DFT results

r2SCAN+rVV10 gives CPbSiSn (R3m, rhombohedral) (on the lattice of GeSiCSn) a density of states within about 0.2 eV of the Fermi level of 0.300 states/eV per atom and a mean Fermi velocity of 9.688 10⁵ m/s.
PW91 gives PtSiTi (F-43m, cubic) (-2.4% biaxial strain in the (001) plane) a theoretical band gap of 0.77 eV.
PBE0@PBE predicts that AlGa3N4 (P3m1, trigonal) has a theoretical smallest direct gap of 4.143 eV. When AlGa3N4 (alloy, P63mc) is measured, the band gap is 3.95 eV (film, 106 nm, 300 K, spectroscopic ellipsometry).
LDA predicts that boron orthophosphate (BPO4) (I222, orthorhombic) (+3% uniaxial strain along [100], other dimensions held) has a theoretical band gap of 5.41 eV.
PBE predicts that molybdenum(IV) selenide (MoSe2) (Pa-3, cubic) has a density of states within about 0.4 eV of the Fermi level of 0.474 states/eV per atom, a spin polarisation near the Fermi level of -23.65 % and a largest spin moment on one atom of 1.517 μB.
PBEsol predicts that wurtzite copper monochloride has a volume of 18.7 Å³/atom. As measured, it has a volume of 21.25 Å³/atom (diffraction).
PET-MAD-S 1.6 (machine-learned potential) gives SeTe2Y4 (R-3m, rhombohedral) a bulk modulus of 57 GPa.
r²SCAN gives Hf6O (P-31c, trigonal) (+1% biaxial strain in the (0001) plane) a density of states within about 0.4 eV of the Fermi level of 0.513 states/eV per atom, an energy relative to the unstrained cell of 3.348 meV/atom and a mean in-plane stress, positive in tension of 2.723 GPa.
mBJ gives O6Sr2TiZr (Fm-3m, cubic) a theoretical band gap of 3.46 eV.
rev-vdW-DF2 gives Ge4SSe2Te (Pm, monoclinic) a volume of 24.1 Å³/atom.
SevenNet-l3i5 (machine-learned potential) gives barium ferroniobate (Ba2FeNbO6) (P4/mmm, tetragonal) a volume of 14.0 Å³/atom.
PET-MAD-S 1.6 (machine-learned potential) predicts that InN2Sc (P4/mmm, tetragonal) has a shear modulus (Hill average) of 125.2 GPa, a Young's modulus (Hill average) of 309.6 GPa, an elastic constant C11 of 391.3 GPa, an elastic constant C12 of 75.21 GPa, an elastic constant C13 of 125.2 GPa and an elastic constant C33 of 324.6 GPa.
r²SCAN gives ZrGeO4 (I-4m2) (at 4 GPa) a hole mass (harmonic mean over directions) of 4.800 m_e.
PBEsol predicts that HfN3TiZr (P3m1, trigonal) has a density of states within about 0.4 eV of the Fermi level of 0.336 states/eV per atom.
SevenNet-0 (machine-learned potential) predicts that BaBiCa (I4/mmm, tetragonal) (remark: without LO-TO splitting) has a highest zone-center phonon frequency of 157 cm-1.
SevenNet-0 (machine-learned potential) predicts that N4Nb2TaZr (P4/mmm, tetragonal) has a bulk modulus of 272 GPa.
GFN1-xTB (tight binding) predicts that rock-salt vanadium(III) nitride (remark: without LO-TO splitting) has a highest zone-center phonon frequency of 350 cm-1.
r²SCAN predicts that tungsten mononitride (WN) (P63/mmc, hexagonal) (-1.5% biaxial strain in the (0001) plane) has a volume of 9.9 Å³/atom. Experiment gives unstrained WN (P-6m2) a volume of 10.23 Å³/atom (diffraction).
PBEsol gives CdTiO3 (R-3c) a density of 6.272 g/cm³, a mean distance to the nearest neighbour of 2.009 Å, a lattice constant a of 5.347 Å, a lattice constant c of 13.36 Å and a mean distance from the Cd site to its 3 nearest neighbours of 2.200 Å. Experimentally, CdTiO3 (orthorhombic, Pnma) has a density of 6.5 g/cm³ (298 K).
HSE06 predicts that an ultrathin sheet of Ga2SeTe (remark: doubtful) has an ionization energy of 6.04 eV.
r²SCAN gives HfMo3N4 (P2/m, monoclinic) a density of states within about 0.2 eV of the Fermi level of 0.429 states/eV per atom.
optB88-vdW gives CuBiTeCl2 (Cmcm) a theoretical smallest direct gap of 1.168 eV.
MACE-MPA-0 (machine-learned potential) predicts that B5InN2Sb4 (P3m1, trigonal) has a formation energy of 0.44 eV/atom.
PBEsol gives FeNi (R-3m, rhombohedral) (remark: doubtful: it includes the strain energy of another functional's geometry) a formation energy of 0.02 eV/atom.